Calculated properties

| Formula | Space group | System | Functional | Remark | Result | lab value |
|---|---|---|---|---|---|---|
| ordered Sn0.25Si0.75 | #8 | - | SCAN | doubtful: it includes the strain energy of another functional's geometry | formation energy 0.13 eV per atom | - |
| AlO | #44 | - | r2SCAN | - | cell volume per atom 14.5 A^3/atom | - |
| Sr2Ag4Ga2SnSi | #5 | - | optPBE-vdW | - | cell volume per atom 23.3 A^3/atom | - |
| CsRbV2N4 | #216 | - | rev-vdW-DF2 | - | bulk modulus B 108 GPa | - |
| ordered Cd0.5Zn0.5Se | #186 | - | mBJ | - | theoretical bandgap energy 2.10 eV | Cd0.5Zn0.5Se (alloy, F-43m): band gap = 2.1 eV (experimental value quoted from Adachi's 2009 compilation) |
| Hg2Zn2SeS3 | #5 | - | HSE06 | - | mean interatomic distance between sulfur and its 4 nearest neighbouring atoms 2.463 Å; mean interatomic distance between selenium and its 4 nearest neighbouring atoms 2.555 Å | - |
| ZnCdGa4O8 | #12 | - | evGW0@r2SCAN | - | theoretical bandgap energy 2.99 eV | - |
| La2Lu4CuAg | #107 | - | PET-OMat-S (machine-learned potential) | - | bulk modulus B 46 GPa | - |
| Nb5TaC3N3 | #156 | - | PBEsol | - | formation energy -0.96 eV per atom | - |
| HfNbMo2N4 | #156 | - | PBEsol | - | elastic stiffness coefficient c44 114.1 GPa; Poisson's ratio (Hill) 0.306; longitudinal wave velocity of the polycrystalline aggregate 7.124 km/s; v_t (polycrystal) 3.766 km/s; Debye temperature from elastic wave velocities 575.0 K | - |
| In2IClBr4 | P1 | - | r2SCAN+rVV10 | doubtful: it includes the strain energy of another functional's geometry | enthalpy of mixing ΔH_mix from the Cm end members InClBr2 and InIBr2 0.933 meV/atom | - |
| Al8Ga | #139 | - | PET-MAD-S 1.6 (machine-learned potential) | - | bulk modulus B 78 GPa | - |
| TiPt2Ge3 | #6 | cell parameters taken from HfPt2Ge3 | r2SCAN | - | D(E) averaged from about 0.2 eV below to about 0.2 eV above E_F 0.649 states/eV per atom; intraband plasma frequency ω_p (isotropic average) 3.276 eV; mean ρ_0 × λ over crystal directions 17.87 10⁻¹⁶ Ω m² | - |
| AuTaO3 | #167 | - | r2SCAN | - | formation energy -1.88 eV per atom | - |
| ZnCd2Se3 | #156 | -3% uniaxial deformation along [0001], cell otherwise fixed | r2SCAN+D3(BJ) | - | theoretical bandgap energy 1.21 eV | unstrained ZnCd2Se3 (alloy, P63mc): band gap = 1.99 eV (295 K, photoluminescence) |
| Cs2Ca2SbBi | #99 | - | r2SCAN | - | volumetric mass density 4.197 g cm⁻³; average nearest-neighbor distance 3.461 Å; a-axis lattice constant 5.484 Å; lattice parameter c 8.903 Å; mean first-shell distance at the Cs site 3.994 Å | - |
| RuCuBi2O6 | R3 | at 6 GPa | PET-OMat-S (machine-learned potential) | not the ground state; without LO-TO splitting | ω_max(Γ) 590 cm⁻¹ | - |
| Mg3Zn2S3Se2 | #160 | - | HSE06 | doubtful: it includes the strain energy of another functional's geometry | formation energy -1.28 eV per atom | - |
| Td-WSe2 | - | - | r2SCAN+D3(BJ) | - | formation energy -0.52 eV per atom | WSe2 (P63/mmc): formation enthalpy = -185.3 kJ/mol (298 K) |
| Ti4B3C | #8 | - | SevenNet-l3i5 (machine-learned potential) | - | Debye temperature from elastic wave velocities 818.7 K | - |
| MnHgCl2 | #12 | (010)-plane biaxial strain: +2.4% | PBEsol | doubtful | lattice parameter c 9.756 Å | - |
| Ca2PtNi3 | #166 | - | r2SCAN | - | formation energy -0.41 eV per atom | - |
| TiW2O8 | #164 | - | HSE06+BSE | - | binding energy E_bind of the lowest momentum-direct exciton 0.877 eV; photon energy of the first optically allowed exciton resonance 3.420 eV; index of refraction n at a wavelength of 589 nm accounting for electron-hole attraction 2.236 | - |
| Ti2GeSSe5 | #156 | - | r2SCAN-L | - | D(E) averaged from about 0.2 eV below to about 0.2 eV above E_F 0.177 states/eV per atom | - |
| Nb4CuGa | #97 | - | SCAN | - | D(E) averaged from about 0.2 eV below to about 0.2 eV above E_F 0.750 states/eV per atom | - |
| La2NiP2 | I4/mmm | +3% biaxial strain in the (100) plane | HSE12s | - | D(E) averaged from about 0.2 eV below to about 0.2 eV above E_F 0.127 states/eV per atom; E_strained − E_unstrained 17.62 meV/atom; mean in-plane stress σ_∥ (positive = tensile) 3.681 GPa | - |
| Mn5Sn | #65 | - | LDA | - | D(E) averaged from about 0.2 eV below to about 0.2 eV above E_F 1.036 states/eV per atom; spin polarization around the Fermi energy 1.03 %; largest local spin magnetic moment μ_spin 2.862 μ_B | - |
| Ga2Al2AsBi3 | #156 | cell parameters taken from Ga2Al2AsSb3 | r2SCAN | - | D(E) averaged from about 0.2 eV below to about 0.2 eV above E_F 0.052 states/eV per atom | - |
| ordered ZnS0.25Te0.75 | #160 | - | PBEsol | - | cell volume per atom 25.7 A^3/atom | - |
| TaPt2S3Se3 | #156 | -0.8% uniaxial deformation along [1-100] | r2SCAN+rVV10 | - | D(E) averaged from about 0.2 eV below to about 0.2 eV above E_F 0.238 states/eV per atom | - |
| ZnBiI | #63 | - | r2SCAN+D3(BJ)-ATM | - | cell volume per atom 36.1 A^3/atom | - |
| SrLiN | #107 | - | r2SCAN | - | electron band mass 0.27 mₑ | - |